First-principles data

HSE06@PBE gives ZnCd3S2Se2 (#35) a theoretical minimum vertical band gap of 1.806 eV.
GGA-PBEsol gives YO (#216) a density of states N(E) averaged over approximately EF ± 0.2 eV of 0.757 states/eV per atom and a Fermi velocity averaged over the Fermi surface of 3.960 10⁵ m/s.
GGA-PBE predicts that diamond-cubic Ge (#227) has a shear modulus (VRH average) of 44.22 GPa, a VRH-averaged elastic modulus E of 106.3 GPa, an elastic stiffness coefficient c11 of 104.1 GPa, an elastic stiffness coefficient c12 of 37.31 GPa, an elastic stiffness coefficient c44 of 53.39 GPa and a Voigt-Reuss-Hill Poisson ratio ν_VRH of 0.202. In the lab, it shows a shear modulus of 55.3 GPa, a Young's modulus of 131.9 GPa (298 K), a C11 of 129 GPa (single crystal, 300 K), a C12 of 48.3 GPa (single crystal, 298 K, adiabatic), a C44 of 67.1 GPa (diamond structure) and a Poisson's ratio of 0.278 (close to -s12/s11, cube-axis value).
GGA-PBEsol predicts that hcp Ag (P63/mmc) (remark: doubtful) has a Fermi velocity averaged over the Fermi surface of 13.00 10⁵ m/s.
GGA-PBE predicts that PtNi2 (I4/mmm) (+1.6% uniaxial strain along [110], other dimensions held) has a density of states N(E) averaged over approximately EF ± 0.2 eV of 1.589 states/eV per atom, a Fermi velocity averaged over the Fermi surface of 2.809 10⁵ m/s, a spin polarisation near the Fermi level of -70.69 %, a maximum local spin moment of 0.717 μB, an energy difference ΔE with respect to the unstrained lattice of 2.888 meV atom⁻¹ and a stress along the uniaxial loading direction (positive for tension) of 4.729 GPa.
rev-vdW-DF2 predicts that ReMoW2S8 (#187) (at 1.5 GPa) has a theoretical energy band gap of 0.00 eV.
PBEsol+U predicts that Hf2TiSiO8 (I-4m2) has a directional harmonic mean hole mass ⟨1/mh*⟩⁻¹ of 4.180 m_0.
GGA-PBE predicts that a two-dimensional (2D) nanosheet of ZrS2 has an electron affinity (EA) of 5.88 eV.
GGA-PBE predicts that HfZrPb2O6 (#225) has an E_form of -2.51 eV/atom.
revTPSS predicts that BaBiO3 (Pm-3m) has a volume per atom of 16.9 A^3/atom. When BaBiO3 (C2/m) is measured, the volume is 16.35 Å³/atom (diffraction).
MACE-MPA-0 (machine-learned potential) predicts that AlInSc3N5 (#160) has a shear modulus (VRH average) of 118.9 GPa, a VRH-averaged elastic modulus E of 297.7 GPa, an elastic stiffness coefficient c11 of 391.7 GPa, an elastic stiffness coefficient c12 of 139.3 GPa, an elastic stiffness coefficient c13 of 91.68 GPa and an elastic stiffness coefficient c33 of 377.5 GPa.
PET-MAD-S 1.6 (machine-learned potential) gives Ti2SrBaO6 (#8) (uniaxial strain ∥ [100]: -1%) a volume per atom of 12.4 A^3/atom.